Calculated properties

Compound & Symmetry & System & measured & Theory & Cell volume per atom [Å3/atom] \\
\hline
orthorhombic Zr$_2$ZnAl & Cmmm, No. 65 & - & - & PET-OMAD-S (machine-learned potential) & 18.3 \\
PtSnSb & Pmn21 & - & - & DFT-LDA & 22.9 \\
rhombohedral Sr$_2$SCl$_2$ & R$\bar{3}$m, No. 166 & - & - & rev-vdW-DF2 & 29.7 \\
tetragonal ordered GaP$_{0.75}$Sb$_{0.25}$ & I$\bar{4}$2m, No. 121 & - & - & DFT (PBEsol) & 21.9 \\
IrSiSe & P21/c & - & - & r2SCAN+rVV10 & 17.2 \\
MgTe & R-3m & +2% uniaxial strain along [11-20] & unstrained MgTe (P63mc): volume 33.00 Å³/atom (diffraction) & r2SCAN+rVV10 & 33.3 \\
hexagonal CoCu$_2$ & P$\bar{6}$2m, No. 189 & - & - & r2SCAN meta-GGA & 11.4 \\
CdZn3S3Te & Cm & +3% uniaxial strain along [100] & - & PET-OMAD-S (machine-learned potential) & 22.8 \\
InGa3As4 & Pmm2 & +0.5% biaxial strain in the (010) plane & - & PET-OMAD-S (machine-learned potential) & 24.2 \\
NbAgCo3Ni & R3m & -0.75% biaxial strain in the (0001) plane & - & DFT (PBEsol) & 12.1 \\
Li2CaMgBr4Cl2 & P1 & - & - & DFT-LDA & 22.8 \\
tetragonal CaGaP & P4/nmm, No. 129 & - & - & r2SCAN meta-GGA & 23.4 \\
cubic TaWCr$_2$ & Fm$\bar{3}$m, No. 225 & - & - & DFT (PBEsol) & 13.9 \\
orthorhombic Ag$_2$GeS$_3$ & Cmc2$_1$, No. 36 & - & volume 22.06 Å³/atom (diffraction) & vdW-DF2 & 25.3 \\
HfTaNi4Si4 & Cmmm & - & - & DFT (PBEsol) & 12.9 \\
MgTiN2 & R-3m & - & - & r2SCAN meta-GGA & 9.8 \\